MnIn2S2Se2 (C2), neutral antisite Mn on the In sublattice (Mn_In) (site 1 of 2), simulation box of 35 atoms / r²SCAN / mean outward shift of the defect site's first shell of neighbours -0.098 Å / largest shift of a host atom 0.121 Å
PdNiIn2 (Fm-3m), neutral antisite Ni on the Pd sublattice (Ni_Pd), simulation box of 32 atoms / r²SCAN / density of states within about 0.4 eV of the Fermi level 0.426 states/eV per atom
Ba2Pd4SbBi3 (C222), Pt replacing Pd (Pt_Pd) (site 2 of 3), 1 of 12 replaced / LDA (remark: doubtful: it includes the strain energy of another functional's geometry) / substitution energy 0.16 eV
In2GaAlP4 (Pc), neutral antisite In on the Al sublattice (In_Al), simulation box of 32 atoms / PBE0 / calculated widest gap near the Fermi level 2.607 eV / calculated gap between filled and empty levels 2.607 eV [measured: undoped Al0.25Ga0.25In0.5P (alloy, F-43m): band gap 2.25 eV (disordered alloy, at direct-indirect crossover composition)]
TaVWMo (Cmmm) / PBEsol+DMFT / calculated band gap 0.00 eV
Pt8Ag (0001) (P-31m), t_film = 13.6 Å / HSE06 / work function 5.81 eV
TiCu8 (I4/mmm) / r²SCAN / lattice constant a 7.754 Å / lattice constant c 3.605 Å
Pd3AuTe8 (C2/m), neutral Te vacancy (site 3 of 3), 36-atom cell / rev-vdW-DF2 / density of states within about 0.4 eV of the Fermi level 0.494 states/eV per atom
wurtz-kesterite Ag2ZnSiS4, In replacing Zn (In_Zn), 1 of 4 replaced / r²SCAN / net spin moment of the cell 1 μB / largest spin moment on one atom 0.229 μB
FeCo5Ni12 (Cmmm), neutral Co vacancy (site 3 of 3), 36-atom cell / HSE12s / density of states within about 0.4 eV of the Fermi level 0.293 states/eV per atom / spin polarisation near the Fermi level -22.70 % / net spin moment of the cell 47.78 μB / largest spin moment on one atom 3.511 μB
TaMo2Se6 (Cm), ultrathin sheet, 1L / r2SCAN+D3(BJ) / mean distance to the nearest neighbour 2.539 Å / height between the outermost atoms 3.335 Å / lattice constant a 3.370 Å / lattice constant b 17.50 Å
Hf2ZrNbS8 (P3m1), Cl replacing S (Cl_S) (site 1 of 8), 1 of 32 replaced / rVV10 / substitution energy -0.11 eV
Sc5SbSe5 (C2/m), (100) surface, 17.3 Å film / HSE06 (remark: doubtful: it includes the strain energy of another functional's geometry) / surface energy 1.22 J/m2
Na4MoN2S2 (P-1) / PET-MAD-S 1.6 (machine-learned potential) / volume 20.3 Å³/atom
HfTi2Al4 (101) (I4/mmm), t_film = 8.3 Å / SOGGA / surface energy 2.01 J/m2
TaV2Co5 (100) (I4/mmm), t_film = 3.6 Å / BEEF-vdW / work function 4.53 eV
stannite-type Cu2HgGeS4, Pd replacing Hg (Pd_Hg), 1 of 4 replaced / BEEF-vdW (remark: doubtful) / substitution energy 0.11 eV
Sr2ZnO3 (Immm), P replacing O (P_O) (next to 1 Zn), 1 of 15 replaced / BLYP+D3 (remark: doubtful: it includes the strain energy of another functional's geometry) / substitution energy 5.52 eV
Pb4SnSSe4 (100) (I4/m), t_film = 14.3 Å / N12-SX / calculated band gap 0.91 eV
Pt3Cu (11-20) (R-3m), t_film = 5.4 Å / HSE06 / calculated band gap 0.00 eV
SrSnO3 (C222_1), N replacing O (N_O) (site 1 of 4), 1 of 24 replaced / r²SCAN / calculated widest gap near the Fermi level 1.208 eV / calculated gap between filled and empty levels 0.705 eV [measured: undoped SrSnO3 (Pnma): band gap 4.1 eV]
Pd5Ag2 (110) (C2/c), t_film = 9.0 Å / HISS / density of states within about 0.2 eV of the Fermi level 0.493 states/eV per atom
MgSnP (100) (P4/nmm), t_film = 4.4 Å / LDA (remark: doubtful: it includes the strain energy of another functional's geometry) / surface energy 0.61 J/m2
K2MnI6 (Fm-3m) / r2SCAN+rVV10 (remark: doubtful: it includes the strain energy of another functional's geometry) / formation energy -1.24 eV/atom